Calculated properties

Nb2CaSrO6 (#31), [010] axis strained uniaxially by +1.5% / PET-OMat-S (machine-learned potential) / E_strained − E_unstrained: 1.417 meV atom⁻¹ / axial stress under uniaxial loading (tensile positive): 2.296 GPa
bismuth selenobromide (#186) / rev-vdW-DF2 / elastic tensor component C33: 25.09 GPa / elastic tensor component C44: 9.58 GPa / Poisson's ratio (Hill): 0.268
MoN (Pnma), -2.4% uniaxial strain along [001] / HSE06 / density of states within about 0.2 eV of the Fermi energy: 0.256 states/eV per atom
Cu3Cr (#221), using the CrIr3 cell parameters / BEEF-vdW / bulk modulus: 80 GPa
In2ZnPt2 (#164), P = 8 GPa / HSEsol / bulk modulus: 184 GPa
Ga2SSe2 (#109), P = 2 GPa / WC / calculated electronic band gap: 1.87 eV
SnMn2ZnO6 (#146), (0001)-layered antiferromagnetic order / PBEsol / maximum site-projected spin moment: 3.870 μ_B / E − E_FM (FM-initialized reference): -27.13 meV per Mn atom
TiSOCl6 (#2) / PET-OMAD-S+D3(BJ) (machine-learned potential) / cell volume per atom: 22.6 Å^3/atom
In2GaP2As (Cm) / HSE06 / calculated minimum direct energy gap: 1.227 eV / hole eff. mass (directional harmonic avg.): 0.173 mₑ
MnKBr6 (#148) / r²SCAN / crystallographic density D_x: 3.670 g/cm³ / average distance from each atom to its closest neighbor: 2.561 Å / a-axis length: 6.981 Å / average distance from the Mn site to its 6 nearest neighbors: 2.432 Å
C6H11NO5 (P1) / DD-PBE0 / calculated minimum direct energy gap: 9.124 eV
Ag2SiTe3 (#44) / r²SCAN / a-axis length: 4.365 Å / unit cell dimension b: 13.08 Å / unit cell dimension c: 6.403 Å / crystallographic density D_x: 5.694 g/cm³ / average distance from each atom to its closest neighbor: 2.611 Å / shortest center-to-vertex distance in the Te coordination polyhedron: 2.496 Å
TiSiC2 (P63mc), +1.2% shear strain between [0001] and [11-20] / HSE06 / calculated electronic band gap: 1.87 eV
C26H18Se2 (#2), P = 0.5 GPa / r²SCAN+D3(BJ) / a-axis length: 9.778 Å / unit cell dimension b: 10.20 Å / unit cell dimension c: 10.88 Å / crystallographic density D_x: 1.766 g/cm³ / average distance from each atom to its closest neighbor: 1.171 Å / shortest center-to-vertex distance in the Se coordination polyhedron: 1.911 Å [experiment: C26H18Se2 (P-1): a = 10.598, b = 11.575, c = 9.947 Å (single crystal, 292.2 K, single-crystal X-ray diffraction, on the paper's own axes)]
Mg2BeCd3Se6 (P3m1) / GLLB-SC / hole eff. mass (directional harmonic avg.): 0.437 mₑ
InCuIrZr (#216) / PET-OMat-S (machine-learned potential) / formation energy: -0.42 eV per atom
TaFeNi2O6 (#146) / PBEsol+SOC / maximum site-projected spin moment: 3.845 μ_B / maximum magnitude of the site-projected orbital moment: 0.147 μ_B
Zn2PbMgSe2S2 (#8) / r²SCAN / hole eff. mass (directional harmonic avg.): 0.686 mₑ
CdLiKS2 (#12) / HSE06 / average electron effective mass: 0.29 mₑ
BiScS (#129) / optPBE-vdW / calculated electronic band gap: 0.00 eV
Zn4Hg3CdSe8 (#156) / MACE-MPA-0 (machine-learned potential) / cell volume per atom: 27.1 Å^3/atom
Hg2MgSSe2 (#36) / HSE12s / average electron effective mass: 0.13 mₑ
Al4CuScGe2 (#166) / PBEsol / elastic tensor component C33: 159.7 GPa / elastic tensor component C44: 60.10 GPa / Poisson's ratio (Hill): 0.241 / polycrystalline longitudinal sound velocity: 6.218 km/s / polycrystalline transverse sound velocity: 3.635 km/s / Θ_D (elastic): 461.2 K
PbCa3Se4 (#74) / PET-OMat-S (machine-learned potential) / formation energy: -1.65 eV per atom